Calculated properties

We ran AM05 on Bi4P4Te3S3 in P2/m, no. 10 and found that its energy of formation is 0.1 eV per atom. When Sn3SiGe8 in P31m, no. 157 is calculated with r2SCAN, the energy of formation is 0.1 eV per atom. We ran optB88-vdW on K3AuGe4 in Pmmn, no. 59 (remark: doubtful: it includes the strain energy of another functional's geometry) and found that its energy of formation is -0.3 eV per atom. When CuAl in P4/mmm, no. 123 is calculated with r2SCAN (remark: doubtful: it includes the strain energy of another functional's geometry), the energy of formation is -0.2 eV per atom. Experimentally, CuAl (η2, C2/m) has a formation enthalpy of -39.9 kJ/mol. When W14TaMo in I-42m is calculated with PET-OMat-S (machine-learned potential), the energy of formation is 0.1 eV per atom. When zinc-blende CdS in F-43m is calculated with WC, the energy of formation is -0.7 eV per atom. As measured, it has a formation enthalpy of -148 kJ/mol (give or take 0.022, at 298 K, by oxide melt solution calorimetry). We ran PET-OMAD-S (machine-learned potential) on W3MoTe4Se4 in Pm, no. 6 (remark: doubtful: it includes the strain energy of another functional's geometry) and found that its energy of formation is -0.3 eV per atom. We ran PBEsol on TiMoN2 in P-6m2 and found that its energy of formation is -1.2 eV per atom.